orthorhombic Sc$_{2}$ZrGeO$_{7}$ in Cmc2$_{1}$ by HSE06 => theoretical band gap 3.5 eV
Cu2ScAlO4 in P-3m1 by PBEsol+U => theoretical band gap 2.0 eV
tetragonal InGa$_{4}$P$_{5}$ in I$\bar{4}$ by MACE-MPA-0 (machine-learned potential) => C$_{44}$ 48.17 GPa, Poisson's ratio (Voigt–Reuss–Hill average) 0.278, theoretical Vickers hardness (H$_{v}$, empirical model) 6.125 GPa, speed of sound (longitudinal, polycrystalline) 5.649 km/s, polycrystalline shear wave velocity 3.130 km/s, Debye temperature (elastic) 370.5 K
trigonal InAl$_{2}$P$_{3}$ in P3m1 by PET-OMat-S (machine-learned potential) => mean atomic volume 23 Å3/atom
TiW2MoS8 in P3m1 by PBE+D3(BJ) => average DOS within approximately ±0.4 eV of the Fermi level 0.135 states/eV per atom
FeTi in Pm-3m by PBEsol => bulk modulus 210 GPa
orthorhombic Cd$_{2}$HgF$_{6}$ in Immm, biaxial ε$_{∥}$ = -2%, (100) plane by LDA => a 3.891 Å, b lattice parameter 5.260 Å, lattice parameter c 11.13 Å, density ρ 7.862 g/cc, average nearest-neighbor distance 2.269 Å, smallest first-neighbour distance of cadmium 2.260 Å
monoclinic Ba$_{2}$Sr$_{2}$Sn$_{3}$Si$_{5}$ in Cm, biaxial ε$_{∥}$ = -1%, (001) plane by PBE => mean atomic volume 29 Å3/atom
monoclinic Ti$_{2}$NbCo$_{4}$Al$_{5}$ in Pm, biaxial ε$_{∥}$ = -1.5%, (100) plane by MACE-MPA-0 (machine-learned potential) => strain energy E$_{s}$ 4.487 meV atom⁻¹, direction-averaged in-plane stress σ$_{ip}$ (positive for tension) -3.529 GPa
cubic AlSb in F$\bar{4}$3m by MACE-MPA-0+D3(BJ) (machine-learned potential) => mean atomic volume 29 Å3/atom [measured: volume 28.86 Å³/atom (diffraction)]
trigonal In$_{3}$Ga$_{5}$N$_{4}$As$_{4}$ in P3m1 by PET-MAD-S 1.6 (machine-learned potential) => mean atomic volume 18 Å3/atom
tetragonal CoNiSi$_{2}$ in P4/mmm, constrained to the CoPdSi$_{2}$ lattice by PBEsol => average nearest-neighbor distance 2.500 Å, average nearest-neighbor distance at the 14-coordinate Ni site 2.696 Å
rhombohedral BaTiO$_{3}$, +2% [0001] uniaxial strain, lateral dimensions fixed by HSE06 => theoretical E$_{g}$^dir 4.706 eV [measured: unstrained BaTiO3 (P4mm): smallest direct gap 3.05 eV (298 K, optical absorption)]
orthorhombic NbW in Cmmm by SevenNet-0 (machine-learned potential) => shear modulus (VRH average) 41.03 GPa, polycrystalline Young's modulus (Hill) 116.6 GPa
BiSb$_{3}$Se$_{6}$, 2D form by PW91 => electron band mass 0.12 mₑ
monoclinic TiSiO$_{4}$ in P2 by PBEsol => mean atomic volume 16 Å3/atom
rhombohedral AgAuCd$_{2}$Bi$_{2}$ in R3m, biaxial ε$_{∥}$ = +1%, (0001) plane by PBEsol => average DOS within approximately ±0.2 eV of the Fermi level 0.366 states/eV per atom
wurtzite SiGe in P63mc, -0.75% uniaxial strain along [1-100] by LDA => theoretical E$_{g}$^dir 0.602 eV
LiHgP in F-43m, +3% biaxial strain in the (111) plane, other dimensions held by PBE => strain energy E$_{s}$ 12.58 meV atom⁻¹, direction-averaged in-plane stress σ$_{ip}$ (positive for tension) 3.262 GPa
M-YTaO$_{4}$ in C2/c by PBE => shear modulus (VRH average) 67.32 GPa, polycrystalline Young's modulus (Hill) 175.1 GPa, Poisson's ratio (Voigt–Reuss–Hill average) 0.300, speed of sound (longitudinal, polycrystalline) 5.660 km/s, polycrystalline shear wave velocity 3.023 km/s [measured: YTaO4 (P2/c): Young's modulus 182 GPa (film, nanoindentation)]
cubic AuInCr$_{4}$S$_{8}$ in F$\bar{4}$3m, ferromagnetic (001) planes stacked antiferromagnetically by LDA => highest spin moment of any atom 2.595 Bohr magnetons
AuSb3 in P4/mmm, on the lattice of AuBi3 by optB88-vdW => theoretical band gap 0.0 eV
rhombohedral B$_{5}$P$_{3}$AsSb in R3m by PBEsol (remark: doubtful: it relaxed to a cell whose proportions differ from the given one's by over 8%) => ΔE$_{f}$ -0.1 eV atom⁻¹
trigonal Cd$_{5}$HgS$_{2}$Se$_{4}$ in P3m1 by PBE (remark: doubtful: the gap is so narrow that the bands may be inverted) => electron band mass 0.04 mₑ
InBAsSb in R3m, at 1 GPa by PET-OMat-S (machine-learned potential) => mean atomic volume 22 Å3/atom
orthorhombic FeCr$_{3}$C$_{4}$ in Pmmm by PET-OMat-S (machine-learned potential) => ΔE$_{f}$ 0.2 eV atom⁻¹
Ti3CN2 in P21/m, -1% biaxial strain in the (001) plane by PBE => mean atomic volume 10 Å3/atom
2H-CuInO$_{2}$ in P6$_{3}$/mmc, biaxial ε$_{∥}$ = +1.2%, (0001) plane by PBE => a 3.400 Å, lattice parameter c 11.56 Å, density ρ 6.037 g/cc, average nearest-neighbor distance 1.939 Å, smallest first-neighbour distance of copper 1.844 Å, maximum first-shell bond length around copper 1.844 Å
tetragonal NiCo$_{2}$CuAl$_{2}$ in P$\bar{4}$m2 by PET-OMat-S (machine-learned potential) => lowest zone-center optical phonon frequency (negative if imaginary) -114.1 cm⁻¹
Sc3Al2N5 in C2/m, +3% biaxial strain in the (100) plane by r2SCAN (remark: doubtful: two programs disagree under PBEsol) => strain energy E$_{s}$ 25.96 meV atom⁻¹
rhombohedral K$_{4}$CdP$_{2}$ in R$\bar{3}$m, +0.8% uniaxial strain parallel to [11$\bar{2}$0] by SevenNet-l3i5 (machine-learned potential) => strain energy E$_{s}$ 0.168 meV atom⁻¹, uniaxial stress (tension positive) 0.182 GPa
hexagonal CsW$_{3}$O$_{9}$ in P6/mmm by PET-OMat-S (machine-learned potential) => mean atomic volume 15 Å3/atom